Computed values

Within HSE12, Co3PdPt2 (No. 156) is found to have a volume of 14.1 Å³ per atom.
Within PET-OMat-S (machine-learned potential), Mn2WV2 (No. 166) is found to have a volume of 12.9 Å³ per atom.
Within MACE-MPA-0 (machine-learned potential), Al2In3Sb3As2 (No. 8) is found to have a volume of 30.5 Å³ per atom.
In the lab, TaB2 (P6/mmm) shows a volume of 8.81 Å³/atom (diffraction). Within LDA, hexagonal TaB2 is found to have a volume of 8.8 Å³ per atom.
Cu4Pd3Rh (No. 139) was studied in PBEsol, where its volume equals 12.9 Å³ per atom.
Within PBEsol, RbK2Ag3C6 (C2/m) is found to have a volume of 24.4 Å³ per atom.
AlB2N3 (Cm) (at 1.5 GPa) was studied in r2SCAN+rVV10, where its volume equals 9.0 Å³ per atom.
Experimentally, Sn5Ba3 (Cmcm) has a volume of 34.51 Å³/atom (diffraction). Within PET-MAD-S 1.6 (machine-learned potential), Sn5Ba3 (No. 63) is found to have a volume of 35.5 Å³ per atom.
Within PBEsol, WVZr (No. 74) is found to have a volume of 17.1 Å³ per atom.
FeCo9Pt2 (P3m1) (+1% biaxial strain in the (11-20) plane) was studied in EAM (force field), where its volume equals 11.8 Å³ per atom.
Pt3Pd3Ru2 (No. 21) was studied in r2SCAN+SOC, where its volume equals 14.6 Å³ per atom.
VNbZnO6 (No. 8) was studied in HSE06, where its volume equals 11.7 Å³ per atom.